Computed values

TiS (P63/mmc, #194) by HSE06 hybrid DFT -> calculated bandgap 0.00 eV
AgMoO2(AsO4) (P212121, #19) by r2SCAN with independent particles and HSE06's gap, where absorption reaches 1 per μm (remark: by direct transitions alone, 0.09 eV above the indirect gap) -> absorption onset (α = 1 μm⁻¹) 3.46 eV
LaCoGe2Si (I4mm, #107) by r2SCAN meta-GGA -> formation energy -0.57 eV atom⁻¹
ordered NBr0.5Cl0.5 (R3m, #160) by r2SCAN+D4 -> ν_NQR(⁷⁹Br) 450.2 MHz
Zr2SnN (P63/mmc) by r2SCAN+rVV10 -> formation energy -1.28 eV atom⁻¹
SbPO4 (P21/m, #11) by r2SCAN+rVV10 (remark: without LO-TO splitting) -> maximum zone-center phonon frequency (no LO-TO splitting) 1105 cm⁻¹; vs experiment: highest zone-centre phonon 1053 cm⁻¹ (monoclinic layered, powder, 300 K, Raman scattering)
T2-Ta5SiB2 (I4/mcm) by r2SCAN, for the best-conducting or the mean polarisation (remark: above a zero of ε1 at 0.64 eV that is too damped to count) -> energy ħω_pl of the lowest plasma resonance (highest-conductivity or mean polarisation) 22.53 eV
BaTa2O6 (P-31m) by r2SCAN meta-GGA -> formation energy -3.27 eV atom⁻¹
SrMn2N2 (I4/mmm, #139) by r2SCAN meta-GGA -> electron effective mass m* 0.32 mₑ
MgHgIn (Pnma, #62) by r2SCAN meta-GGA -> atomic volume 23.1 Å³/atom
γ′-GaSe (R-3m) by r2SCAN with spin-orbit coupling -> r2SCAN spin splitting at the valence band maximum 0.000 meV, Rashba parameter at the VBM (r2SCAN) 0.00 eV Å, r2SCAN spin splitting at the conduction band minimum 0.000 meV, r2SCAN Rashba coefficient α_R at the CBM 0.00 eV Å, valley splitting at the valence band maximum (r2SCAN) 0.000 meV
K2CaCu3Sb3 (P63/mcm, #193) by r2SCAN, from the Fermi surface -> average plasma frequency 3.80 eV
Ba2CaHg2 (P4/mbm, #127) by r2SCAN+rVV10 -> calculated bandgap 0.00 eV
SrHgO2 (R-3m, #166) by r2SCAN, of the electrons alone, at long wavelengths -> real part of the refractive index 1.889, optical anisotropy Δn 0.281
ordered PdIn0.5Al0.5 (Fm-3m, #225) by r2SCAN meta-GGA -> D_calc 9.27 g/cm^3, formation energy with respect to competing phases 82 meV per atom, cohesive energy 4.22 eV atom⁻¹, Fermi-level density of states 0.30 per eV per atom
Sr3SnSe4 (R3m, #160) by DD-r2SCANH with spin-orbit coupling -> excess of the smallest direct bandgap over the fundamental bandgap at the DD-r2SCANH level 0.00 eV